First-principles data

rubidium tetrachlorochromate(II) [I4/mmm] by r2SCAN => volume per atom 28.8 Å³ per atom [expt.: volume = 29.78 Å³/atom (diffraction)]
NiAg [R-3m] by PET-OMat-S (machine-learned potential) => volume per atom 14.3 Å³ per atom
B2NP [R3m], +0.75% isotropic strain within the (0001) plane by r2SCAN => calculated smallest direct gap 1.512 eV
ordered CdNSe0.5S2.5 [P1] by r2SCAN+D3(BJ) => E_f 0.08 eV atom⁻¹